{"formula": "ZnSb2O6", "sg": "P42/mnm", "xc": "r2SCAN+D4", "E_f [eV atom⁻¹]": -1.66}
{"formula": "ZnTm2S4", "sg": "Pnma, orthorhombic", "lab value": "a = 13.308, b = 7.769, c = 6.285 Å (diffraction, on the paper's own axes)", "xc": "RPBE", "lattice parameter a [Å]": 13.547, "length of lattice vector b [Å]": 7.880, "lattice parameter c [Å]": 6.355}
{"formula": "Zn2PN3", "sg": "Cmc2_1, orthorhombic", "lab value": "a = 9.418, b = 5.44, c = 4.948 Å (powder X-ray diffraction, on the paper's own axes)", "xc": "MS2", "lattice parameter a [Å]": 9.297, "length of lattice vector b [Å]": 5.443, "lattice parameter c [Å]": 4.925}
{"formula": "empressite (AgTe)", "lab value": "a = 20.1, b = 8.882, c = 4.614 Å (diffraction, on the paper's own axes)", "xc": "optB88-vdW", "remark": "it relaxed far from the starting structure", "lattice parameter a [Å]": 20.128, "length of lattice vector b [Å]": 8.999, "lattice parameter c [Å]": 4.757}